## Hf₂Ti₃Ir (R3̄m, No. 166)
r2SCAN results
wavenumber of the lowest-lying optical phonon at the Brillouin zone centre (negative if imaginary): 92.45 cm⁻¹

## NbS2F2 (P-1), at 2 GPa
r²SCAN+D3(BJ) results
longest center-to-vertex distance in the Nb coordination polyhedron: 2.135 Å
volume change: -5.067 %

## BaSr2Hf3O9 (P4/mmm)
PBE0-1/3 results
computed band gap Eg: 6.81 eV

## Ba₂AlInO₅ (Fmm2, No. 42)
r2SCAN results
average volume per atom: 15.5 Å³/atom
measured: Ba2AlInO5 (P63/mmc): volume = 15.78 Å³/atom (diffraction)

## half-Heusler TiPtGe (F-43m), +1.6% biaxial strain in the (001) plane, other dimensions held
AM05 results
elastic strain energy: 9.335 meV atom⁻¹
average in-plane normal stress (+ tensile, − compressive): 5.256 GPa

## HfTiMoCu (F4̄3m, No. 216)
r2SCAN results
formation energy per atom: -0.09 eV atom⁻¹

## TaAsP (P-1)
r2SCAN results
maximum zone-centre vibrational frequency of the computational cell: 381.9 cm⁻¹

## Cd2Zn2S3Se (Cmm2)
BEEF-vdW results
average volume per atom: 24.3 Å³/atom

## Li2Tl2STeSe2 (P1)
HSEsol results
average electron effective mass: 0.21 m_e

## Zr₂Ti₂GeSi (P4mm, No. 99)
SOGGA results
formation energy per atom: -0.86 eV atom⁻¹

## Ga4Al3Sb4As3 (R3m)
HSE06 results
computed band gap Eg: 0.33 eV

## cubic Ca2Sn (Fm-3m), +1% uniaxial strain along [001]
BLYP+D3 results
elastic strain energy: 0.593 meV atom⁻¹
longitudinal stress in uniaxial tension (+) or compression (−): 0.559 GPa

## In₄NSb₂As (Pm, No. 6)
HSE06 results
average volume per atom: 27.3 Å³/atom

## ScBiO₄ (Cmmm, No. 65)
r2SCAN results
bulk elastic modulus: 165 GPa

## NbMo2 (Cmme)
PET-OMat-S (machine-learned potential) results
average volume per atom: 16.6 Å³/atom

## Na₂HgBr₂I₂ (P1, No. 1), in the Ag₂HgBr₂I₂ lattice
HSE06 results
wavenumber of the lowest-lying optical phonon at the Brillouin zone centre (negative if imaginary): 29.00 cm⁻¹

## W₅Pb (Cmmm, No. 65)
BEEF-vdW results
density of electronic states g(E) within roughly 0.2 eV on either side of the Fermi level: 0.786 states/eV per atom

## Hg₂Zn₃S₄Se (Imm2, No. 44)
PBEsol results
harmonic mean of the directional hole effective masses: 0.178 m_e
VRH shear modulus G: 23.96 GPa
Young's modulus (Voigt–Reuss–Hill average): 64.36 GPa
isotropic Poisson ratio (VRH): 0.343
speed of sound (longitudinal, polycrystalline): 4.072 km s⁻¹

## ZrAuIn (F4̄3m, No. 216)
PBEsol results
VRH shear modulus G: 54.73 GPa
Young's modulus (Voigt–Reuss–Hill average): 142.6 GPa
C11: 180.0 GPa
C12: 91.19 GPa
C44: 62.92 GPa

## MgMnPt₂ (Pmmm, No. 47), P = 4.5 GPa
LDA (VWN) results
magnetic moment: 0.00 μB per atom

## 1T-TiS₂, uniaxially strained by +1% along [112̄0]
rVV10 results
remark: without LO-TO splitting
highest-frequency Γ mode without LO–TO splitting: 345 cm⁻¹

## Rb₂AuCuSe₂ (C2/m, No. 12), uniaxially strained by -1% along [001]
PBEsol results
remark: without LO-TO splitting
highest-frequency Γ mode without LO–TO splitting: 317 cm⁻¹

## CaCrOS (Cmc2₁, No. 36)
SevenNet-l3i5 (machine-learned potential) results
remark: doubtful: it relaxed to a cell whose proportions differ from the given one's by over 8%
bulk elastic modulus: 46 GPa

## GeSO (Cm, No. 8)
LDA results
remark: doubtful: it includes the strain energy of another functional's geometry
formation energy per atom: -1.02 eV atom⁻¹